DFT results

* 8H hexagonal perovskite Ba4LiO12Ta3: r²SCAN+D3 lattice constant a 5.779 Å, lattice constant c 19.070 Å [observed: a = 5.802, c = 19.085 Å (diffraction)]
* potassium red bronze (KMo3O9): r²SCANh lattice constant a 14.640 Å, lattice constant b 7.637 Å, lattice constant c 6.381 Å, cell angle β 92.64 degrees
* Rh2FeSn (space group I4/mmm): HSE06+D3 lattice constant a 4.099 Å, lattice constant c 6.832 Å [observed: a = 4.15, c = 6.912 Å (tetragonally distorted Heusler, 293 K)]
* wurtzite aluminum nitride: r²SCAN+D4 lattice constant a 3.099 Å, lattice constant c 4.963 Å [observed: a = 3.111, c = 4.978 Å (wurtzite, bulk macrocrystals)]